First-principles data

## BeO27Zn26 (F-43m), (1 1 0) surface
r2SCAN results
specific surface energy: 1.14 J m⁻²

## Zn2GeSiN4 (P21), start: r²SCAN
GW (G0W0 from r2SCAN) results
theoretical Eg: 4.41 eV

## V3W3Si2 (R32)
r2SCAN results
bulk elastic modulus: 256 GPa

## AgCuHgSnTe4 (I-4), (1 0 1) surface
r2SCAN+rVV10 results
specific surface energy: 0.42 J m⁻²

## CoO56P16W7 (P-1)
r2SCAN+U results
remark: the magnetic order is undecided
net magnetization: 0.19 μB per atom

## K2SO4 (Pnma)
HSE06 results
theoretical Eg (direct): 7.37 eV

## BEuRh3 (Pm-3m), (3 1 0) surface
r2SCAN+rVV10 results
specific surface energy: 2.33 J m⁻²

## SiAs4Se8 (F-43m), (100) surface
RPBE results
remark: relaxed again to a volume 10% larger than its try's
DFT-RPBE adsorption energy E_ads of H: 0.92 eV

## Fe47Ge16Li (I4/mmm)
r2SCAN results
G: 73 GPa
Young's modulus of elasticity: 190 GPa

## O4ScTa (C2/m)
G0W0 with spin-orbit coupling results
theoretical Eg: 6.38 eV

## Sm2Ge2O7 (C2/m)
r2SCAN results
G: 43 GPa
Young's modulus of elasticity: 116 GPa

## Ba24Hf5O36Re (P-3)
r2SCAN results
volumetric mass density: 6.85 g/cm³
ΔE vs. competing phases: 57 meV/atom
cohesion energy: 5.92 eV/atom

## GaSe2Tl (I4/mcm)
r2SCAN results
optical dielectric constant calculated with r2SCAN: 8.49
expt.: GaSe2Tl (C2/c): electronic permittivity = 7.84 (in the basal plane, 300 K, Wemple-DiDomenico fit to the visible and near-infrared index)

## ordered Sr0.25Ca0.75O (Cmmm)
HSE06 results
theoretical Eg: 5.06 eV

## In23Se28 (Cm)
r2SCAN+rVV10 results
bulk elastic modulus: 42 GPa

## Co14Ni (P4_2/mnm), (1 1 0) surface
r2SCAN results
specific surface energy: 2.44 J m⁻²

## HoIr (Pm-3m), (2 2 1) surface
r2SCAN results
electron work function: 3.28 eV

## Mg3CdTe4 (P-43m), interstitial O
r2SCAN+rVV10, against HSE06's band edges results
EC − ED: 2.57 eV
defect acceptor level above the valence band edge: 1.30 eV
depth of the deepest CTL from the closest band edge: 1.30 eV

## BiZrO4 (P-1)
HSE06 results
theoretical Eg: 2.10 eV

## B2Fe3Ni3 (P2_1), (1 0 -2) surface
r2SCAN results
electron work function: 4.66 eV

## Mn3O6W (R-3), (11-20) surface
r2SCAN results
adsorption energy of atomic hydrogen on a surface anion: 0.18 eV

## AlLiMgSe3 (Cc), (1 1 -1) surface
r2SCAN results
specific surface energy: 0.56 J m⁻²

## CaCr2LaO6 (Pmn2_1), neutral La vacancy (VLa)
r2SCAN results
net magnetic moment of the vacancy supercell relative to the pristine supercell: 0.22 μ_B

## C15 HfNi2 (Fd-3m), (3 1 1) surface, treated as non-magnetic
r2SCAN results
electron work function: 4.25 eV